First-principles data

Calculations on cubic SrF2 (Fm-3m) (-0.75% biaxial strain in the (110) plane) with PBEsol yield an average electron effective mass of 0.51 mₑ.
Calculations on Rb₂O₆IBr (R3m, rhombohedral) with PBEsol yield a bulk modulus B of 23 GPa.
Calculations on NaCl-type CdTe with PET-OMAD-S (machine-learned potential) yield a volume of 26.9 Å3/atom. Experiment gives CdTe (F-43m) a volume of 34.01 Å³/atom (diffraction).
With r²SCAN, we obtain for zinc-blende ZnS (F-43m) (-1.2% biaxial strain in the (001) plane) a strain energy Es of 1.588 meV/atom and an average in-plane normal stress (+ tensile, − compressive) of -1.139 GPa.